First-principles data

According to r2SCAN+rVV10, CaGa2SnAs4 in I-42m has a compression modulus of 56 GPa. At the r2SCAN+rVV10 level, CuS2 in Pnnm shows a compression modulus of 92 GPa. In experiments on CuS2 (Pa-3), the bulk modulus is 99 GPa (powder, synchrotron X-ray diffraction in a diamond anvil cell to 29.6 GPa). At the r2SCAN level, Zr2InC MAX phase shows a compression modulus of 127 GPa. As measured, it has a bulk modulus of 127 GPa (MAX phase). At the r2SCAN level, Ta3Al2N in P4132 shows a compression modulus of 227 GPa. According to r2SCAN, ErFe6Ga6 in Immm has a compression modulus of 129 GPa. According to r2SCAN, Cu3TiTe4 in P-43m has a compression modulus of 30 GPa. At the r2SCAN level, LiMgP in P-43m shows a compression modulus of 51 GPa. According to r2SCAN+rVV10, In2MoO6 in P321 has a compression modulus of 167 GPa.